## hexagonal AlZnNb4C2 (P-6m2)
DFT (PBEsol) results
remark: doubtful
e-ph resistivity at 300 K (I ∥ ab): 33.02 μΩ cm
ρ_c (phonon-limited, 300 K): 112.7 μΩ cm
λ_e-ph: 0.752
electron MFP at 300 K: 5.072 nm

## tetragonal Hg2Mg2SeTe3 (P-4m2)
hybrid DFT (HSE06) results
D_calc: 5.729 g/cm³
average nearest-neighbor distance ⟨d_NN⟩: 2.759 angstrom
lattice constant a: 4.549 angstrom
lattice parameter c: 12.77 angstrom
average Hg-site bond length (4 nearest neighbors): 2.767 angstrom

## monoclinic Cd2BaC3N6 (C2/m)
PET-MAD-S 1.6 (machine-learned potential) results
formation energy per atom: -0.36 eV atom⁻¹

## trigonal ZrGeC2 (P3m1)
SCAN+rVV10 results
remark: doubtful
effective mass of electrons: 0.35 m0

## rhombohedral Li2CsSb (R-3m)
PBEsol+D3(BJ) results
formation energy per atom: -0.64 eV atom⁻¹

## monoclinic InSbV2O8 (P2)
DFT (PBEsol) results
remark: without LO-TO splitting
highest optical phonon frequency at Γ: 909 cm^-1

## Ga4P3Sb (P-43m)
DFT (r2SCAN) results
volume per atom: 22.2 A^3/atom

## orthorhombic Li3Cl2At (Imm2), -1.2% equibiaxial strain in (001)
hybrid DFT (HSE06) results
volume per atom: 24.9 A^3/atom

## orthorhombic AuNaS2 (Pmmm)
MGGAC results
theoretical E_g: 0.31 eV

## tetragonal PtRb2F4Cl2 (I4/mmm)
TPSS results
remark: doubtful
hole eff. mass (directional harmonic avg.): 2.322 m0

## cubic Mo5W3 (Im-3m)
DFT (r2SCAN) results
formation energy per atom: 0.00 eV atom⁻¹

## cubic ZrSnF6 (Fm-3m)
DFT (PBEsol) results
arithmetic mean of the Voigt and Reuss shear moduli: 15.64 GPa
VRH-averaged elastic modulus E: 42.89 GPa
second-order elastic constant C11: 129.4 GPa
second-order elastic constant C12: 18.32 GPa
second-order elastic constant C44: 4.15 GPa

## orthorhombic PtSr2O4 (Cmmm)
DFT (PBEsol) results
aggregate shear-wave velocity V_S: 2.670 km s⁻¹
Debye temperature (elastic): 348.0 K

## Cr2Ga (I4/mmm)
hybrid DFT (HSE06) results
second-order elastic constant C13: 145.1 GPa
second-order elastic constant C33: 289.5 GPa
second-order elastic constant C44: 139.3 GPa
Poisson's ratio (Hill): 0.247
polycrystalline P-wave velocity: 6.983 km s⁻¹
aggregate shear-wave velocity V_S: 4.048 km s⁻¹

## orthorhombic Ga5InNPSb4 (Pmm2)
DFT (r2SCAN) results
volume per atom: 24.6 A^3/atom

## orthorhombic rhodium monoboride (Immm)
r2SCAN+SOC results
volume per atom: 10.7 A^3/atom

## rhombohedral LuLaS2 (R-3m)
DFT (PBEsol) results
resistivity ρ at 300 K: 14.6 μΩ cm

## trigonal SnZrS4 (P3m1), 2/2 superlattice
PET-OMat-S+D3(BJ) (machine-learned potential) results
volume per atom: 22.4 A^3/atom

## Sr3Bi2O8 (R-3m)
DFT (PBEsol) results
remark: doubtful
mean clamped-ion dielectric constant: 4.586
zero-frequency electronic refractive index (directional average): 2.142

## NaCdIrH6 (F-43m)
DFT (r2SCAN) results
lowest zone-centre optic mode frequency (negative when imaginary): 68.79 cm^-1

## hexagonal Al3Rh (P6_3/mmc)
r2SCAN+rVV10 results
volume per atom: 15.1 A^3/atom

## orthorhombic CdGePBi (I2_12_12_1)
DFT (PBEsol) results
volume per atom: 27.3 A^3/atom

## trigonal In3Sc2YN6 (P3m1)
DFT (r2SCAN) results
volume per atom: 12.5 A^3/atom

## Pb2Sn2SSe3 (Pmm2), -1.5% uniaxial strain along [010]
DFT (PBEsol) results
remark: without LO-TO splitting
highest optical phonon frequency at Γ: 177 cm^-1

## Cs2BiOF5 (I4mm)
hybrid DFT (HSE06) results
theoretical minimum direct band gap: 3.899 eV

## rhombohedral In2MgSiO6 (R-3)
hybrid DFT (HSE06) results
volume per atom: 10.2 A^3/atom

## rhombohedral tin sesquioxide (R-3), under biaxial strain of +2.4% in the (0001) plane, other dimensions fixed
rVV10 results
E(ε) − E(0): 11.32 meV per atom
average in-plane stress (tensile positive): 4.167 GPa

## Ga2InSb2 (P-3m1)
DFT (LDA) results
formation energy per atom: 0.03 eV atom⁻¹

## Cr3Si (Pm-3n)
hybrid DFT (HSE06) results
volume per atom: 11.0 A^3/atom
measured: volume = 11.81 Å³/atom (diffraction)

## cubic Ag4PdCa (F-43m), +0.5% equibiaxial strain in (111)
DFT (PBEsol) results
volume per atom: 18.7 A^3/atom

## tetragonal AgY2Mg (P4mm)
WC results
theoretical E_g: 0.00 eV

## Mg2CdZn2Se5 (R3m), +1% biaxial strain in the (0001) plane
PET-OMat-S (machine-learned potential) results
E(ε) − E(0): 1.450 meV per atom
average in-plane stress (tensile positive): 0.883 GPa